Simulation summary

We ran GGA-PBE on Mg₂GeSnN₄ in Pc, No. 7 (+2% biaxial strain in (001), no Poisson relaxation) and found that its hole effective mass (harmonic mean over directions) is 0.508 mₑ, its energy relative to the unstrained structure is 9.351 meV per atom and its average in-plane normal stress (+ tensile, − compressive) is 5.651 GPa.

We ran GGA-PBE on Co₃Ni₃Cd₂N₂ in Pmmm, No. 47 and found that its DOS within ~0.2 eV of E_F is 0.831 states/eV per atom, its near-E_F spin polarization is -46.97 % and its largest on-site spin moment is 1.039 μ_B.

We ran AM05 on SnMgO₂ in P4/nmm, No. 129 and found that its formation energy per atom is -1.69 eV per atom.

We ran GGA-PBEsol on Ga₃GdO₆ in Cm, No. 8 and found that its V/N is 12.1 Å3/atom.

When Mg₃SeTe₂ in Imm2, No. 44 is calculated with SevenNet-0 (machine-learned potential), the formation energy per atom is -1.01 eV per atom.

When cubic pyrochlore Ca₂Nb₂O₇ is calculated with MACE-MPA-0+D3(BJ) (machine-learned potential), the V/N is 13.3 Å3/atom. In experiments on it, the volume is 12.56 Å³/atom (diffraction).

We ran SevenNet-0 (machine-learned potential) on CrNi₃Tl₂Se₄ in P4̄m2, No. 115 (uniaxial strain ∥ [001]: +0.5%) (remark: doubtful: it relaxed to a cell whose proportions differ from the given one's by over 8%) and found that its V/N is 20.6 Å3/atom.

When MgPbGe2N4 in Cm is calculated with GGA-PBE, the calculated lowest direct bandgap is 1.403 eV.

When MgSn₅O₆ in P4mm, No. 99 is calculated with r²SCAN+D3(BJ), the V/N is 17.3 Å3/atom.

We ran r²SCAN on YHf₂Zr in Pmm2, No. 25 (uniaxial strain ∥ [001]: +1.2%) and found that its DOS within ~0.2 eV of E_F is 0.785 states/eV per atom, its Fermi-surface average of v_F is 2.978 10⁵ m/s, its energy relative to the unstrained structure is 1.357 meV per atom and its uniaxial stress (+ tensile, − compressive) is 1.341 GPa.

We ran GGA-PBEsol on Sn₄GeS₃Te₂ in Cm, No. 8 (uniaxial strain ∥ [010]: +4.5%) and found that its calculated VBM–CBM gap is 0.00 eV.

We ran PBE+D4 on BaAgAs in P6₃/mmc, No. 194 and found that its V/N is 27.8 Å3/atom. As measured, it has a volume of 27.32 Å³/atom (diffraction).